Mg1 O7 Re1 V1 [#146] by r2SCAN+U => net magnetization 0.0 μB per atom
SrCr2O4 [Fd-3m] by PBE => site magnetic moment (max.) 2.47 Bohr magnetons, spontaneous magnetization 0.79 T, FM stabilisation energy against the most favourable competing order 1 meV per magnetic atom
Ti2Mn4Pd2Au [I4/mmm] by r2SCAN => mass density 8.69 g/cm³, energy relative to competing phases 30 meV atom⁻¹, E_coh per atom 4.15 eV/atom, DOS(E_F) 0.46 per eV per atom
S2 U1 Y1 [#166] by r2SCAN => net magnetization 0.7 μB per atom
Co1 Fe1 Ge1 Ti1 [#216] by r2SCAN => net magnetization 0.0 μB per atom
Bi1 Cs2 K1 [#216] by r2SCAN => enthalpy of formation -0.5 eV/atom
Mn1 O4 Sn1 [#65] by r2SCAN+U => enthalpy of formation -1.9 eV/atom
Na1 S2 Y1 [#166] by HSE06 => computed band-gap energy 3.2 eV [experimental value: Na1 S2 Y1 (R-3m): band gap 4.01 eV (doped, band edge in photoluminescence excitation)]